First-principles data

Sn2W2Se5Te3 [P3m1] / rev-vdW-DF2 / density of states within about 0.4 eV of the Fermi energy 0.324 states/eV per atom
C14 Laves phase NbFe2, +2% (0001) biaxial strain, out-of-plane dimension fixed / RPBE / density of states within about 0.4 eV of the Fermi energy 1.288 states/eV per atom / spin polarization ratio near the Fermi energy -2.13 % / maximum local spin moment 1.960 μB
Ti4S4SeTe3 [Pm] / r²SCAN+D3(BJ) / density of states within about 0.4 eV of the Fermi energy 0.415 states/eV per atom
NbZrGe2O8 [Pmm2, No. 25] / PBE+D3(BJ) (remark: doubtful) / density of states within about 0.4 eV of the Fermi energy 0.202 states/eV per atom
TaNbC2 [P-6, No. 174] / r2SCAN / density of states within about 0.4 eV of the Fermi energy 0.469 states/eV per atom
Cr3GeN [R-3m, No. 166] / PBE / density of states within about 0.4 eV of the Fermi energy 0.950 states/eV per atom / maximum local spin moment 1.211 μB
spinel Co3S4, -0.8% [001] uniaxial strain / PBE / density of states within about 0.4 eV of the Fermi energy 0.659 states/eV per atom / elastic strain energy 0.367 meV per atom / longitudinal stress in uniaxial tension (+) or compression (−) -1.015 GPa
W3MoTe8 [Pm, No. 6], +2.25% [001] uniaxial strain / PBE / density of states within about 0.4 eV of the Fermi energy 0.295 states/eV per atom
Hf2Ti6CN3 [C2/m], -4.5% uniaxial strain along [100], other dimensions held / PBEsol / density of states within about 0.4 eV of the Fermi energy 0.527 states/eV per atom / elastic strain energy 29.30 meV per atom / longitudinal stress in uniaxial tension (+) or compression (−) -16.31 GPa
YCo4B [P6/mmm, No. 191] / optB88-vdW / density of states within about 0.4 eV of the Fermi energy 1.178 states/eV per atom / spin polarization ratio near the Fermi energy -47.42 % / maximum local spin moment 1.513 μB [experimental value: ordered moment 1.6 μB (powder, for Co, neutron diffraction)]
Ta3Se2 [Aem2, No. 39] / PBE / density of states within about 0.4 eV of the Fermi energy 0.284 states/eV per atom
AuSb2 [Pa-3] / PBE / density of states within about 0.4 eV of the Fermi energy 0.430 states/eV per atom
W2AlN3 [P3m1, No. 156] / PW91 / density of states within about 0.4 eV of the Fermi energy 0.544 states/eV per atom
GeGa2Sb2Te7 [P-3m1] / MS2 (remark: doubtful) / density of states within about 0.4 eV of the Fermi energy 0.277 states/eV per atom
ZrCo6Ge3Si3 [P-6m2], +2.4% biaxial strain in the (0001) plane, other dimensions held / PBEsol (remark: doubtful: the average over energy may be far from the value at the Fermi level itself, and can even change the other way) / density of states within about 0.4 eV of the Fermi energy 0.726 states/eV per atom
Pd3Ni5Si8 [Pm, No. 6], (010) biaxial strain, ε = -3% / PW91 / density of states within about 0.4 eV of the Fermi energy 0.280 states/eV per atom
Al2B4N3Sb3 [P3m1, No. 156] / rev-vdW-DF2 / density of states within about 0.4 eV of the Fermi energy 0.257 states/eV per atom
ZrC12 [Fm-3m, No. 225], keeping the ZrB12 lattice / AM05 / density of states within about 0.4 eV of the Fermi energy 0.493 states/eV per atom
TaW3Se8 [Pmm2, No. 25], (010) biaxial strain, ε = +3% / PBE+D3(BJ) (remark: doubtful) / density of states within about 0.4 eV of the Fermi energy 0.249 states/eV per atom
Co3PdB2 [Fmm2, No. 42], spin-restricted / PBE (remark: doubtful) / density of states within about 0.4 eV of the Fermi energy 1.274 states/eV per atom
HfTi2VO8 [Pmmm] / PBE (remark: doubtful) / density of states within about 0.4 eV of the Fermi energy 0.246 states/eV per atom / spin polarization ratio near the Fermi energy 91.60 %
NbMo3Se8 [Pmm2, No. 25] / GFN1-xTB (tight binding) (remark: doubtful: it relaxed to a cell whose proportions differ from the given one's by over 8%) / density of states within about 0.4 eV of the Fermi energy 0.319 states/eV per atom / arithmetic mean of the Voigt and Reuss shear moduli 20.76 GPa / Young's modulus (Voigt–Reuss–Hill average) 54.20 GPa / VRH Poisson's ratio 0.306
Sn2Si4C3Ge3 [P3m1] / LDA / density of states within about 0.4 eV of the Fermi energy 0.268 states/eV per atom
HfZr4TiN6 [Cm] / PBE / density of states within about 0.4 eV of the Fermi energy 0.300 states/eV per atom